According to LDA, VSnS4 in P2/m (remark: not the ground state) has a density of electronic states g(E) within roughly 0.4 eV on either side of the Fermi level of 0.552 states/eV per atom and a largest local magnetic moment (spin contribution) of 0.575 μB.
At the PBE level, SnGe3 in P3m1 shows a computed energy band gap of 0.00 eV.
According to PBE, Ru2CoNiAl4 in R-3m has a formation enthalpy of -0.68 eV/atom.
At the PBEsol level, a 2D form of Sn3S2Se4 (remark: doubtful) shows an E_vac − E_VBM of 6.23 eV.
At the r²SCAN level, NbWAl10 in R-3 shows a V/N of 15.5 Å³/atom.
According to AM05, AuBNCl in P3m1 has a Fermi velocity averaged over the Fermi surface of 1.798 10⁵ m/s.
At the PBE0 level, cubic PbTiO3 (input space group Pmmm, No. 47) shows a computed energy band gap of 3.46 eV.
According to LDA, Bi2RuFeO6 in R3 (+3% uniaxial strain along [0001]) has a magnetic moment of 0.40 Bohr magnetons per atom.
According to PBEsol, Fe5Co4Pd in P4/mmm has a density of electronic states g(E) within roughly 0.2 eV on either side of the Fermi level of 0.702 states/eV per atom, a spin polarization P close to the Fermi level of -55.92 % and a largest local magnetic moment (spin contribution) of 2.908 μB.
According to LAK, CoNi2Si6 in Immm has a density of electronic states g(E) within roughly 0.2 eV on either side of the Fermi level of 0.121 states/eV per atom.
At the PBE level, LaPbAlNbO6 in F-43m ((001)-plane biaxial strain: -3%) shows a V/N of 12.0 Å³/atom.
According to GFN1-xTB (tight binding), CaF2-type CoSi2 (-1.2% [111] uniaxial strain) has a lowest optical-branch frequency at the BZ center (negative for an imaginary mode) of 311.0 1/cm.
At the PBEsol level, BaPbGe2O6 in P4/mmm (remark: doubtful) shows a density of electronic states g(E) within roughly 0.2 eV on either side of the Fermi level of 0.034 states/eV per atom.
According to PBE, CsBa2PCl2 in P-6m2 has an a-axis length of 4.581 Å, a lattice parameter c of 12.59 Å, a ρ_calc of 3.696 g/cm^3 and a mean nearest-neighbour distance of 3.334 Å.
At the PBEsol level, orthorhombic CoSb2 shows an a-axis length of 5.546 Å, a b-axis length of 6.329 Å, a lattice parameter c of 3.346 Å, a ρ_calc of 8.552 g/cm^3, a mean nearest-neighbour distance of 2.516 Å and a d_min(Co–first shell) of 2.516 Å. Experimentally, CoSb2 (P21/c) has a density of 8.34 g/cm³ (300 K).
According to r²SCAN, SrMnSi2O7 in Cmcm has a magnetic moment of 0.27 Bohr magnetons per atom.
According to PBE+D3(BJ), CuGaO2 in Pna21 has a formation enthalpy of -1.18 eV/atom.
According to vdW-DF, RuIr in R-3m (+2.4% shear strain between [0001] and [1-100]) has a computed energy band gap of 0.00 eV.
At the PBEsol level, FeCoNi in I4mm ((100)-plane biaxial strain: +1%) shows a density of electronic states g(E) within roughly 0.2 eV on either side of the Fermi level of 1.138 states/eV per atom, a Fermi velocity averaged over the Fermi surface of 2.564 10⁵ m/s, a spin polarization P close to the Fermi level of -68.60 % and a largest local magnetic moment (spin contribution) of 2.588 μB.
At the MACE-MPA-0 (machine-learned potential) level, HfCr in P-6m2 shows a formation enthalpy of 0.42 eV/atom.
According to PBEsol, Ga4Al2P5Sb in Cm (-0.8% biaxial strain in the (010) plane) has an a-axis length of 20.27 Å, a b-axis length of 3.950 Å, a lattice parameter c of 6.754 Å, a ρ_calc of 3.969 g/cm^3, a mean nearest-neighbour distance of 2.363 Å and a d_min(P–first shell) of 2.316 Å.
According to PBEsol, ordered PbHf0.5Ti0.5S3 in Amm2 has a ρ_calc of 5.875 g/cm^3, a mean nearest-neighbour distance of 2.415 Å, an a-axis length of 9.576 Å, a b-axis length of 6.801 Å, a lattice parameter c of 7.231 Å and an average of the 6 shortest interatomic distances from the Hf site of 2.487 Å.
According to rev-vdW-DF2, TaWSe4 in P-6m2 ((0001)-plane biaxial strain: +3%) has a V/N of 22.4 Å³/atom.
According to PBEsol, AuSb2 in Fm-3m has a V/N of 25.9 Å³/atom. Experiment gives it a volume of 24.57 Å³/atom (diffraction).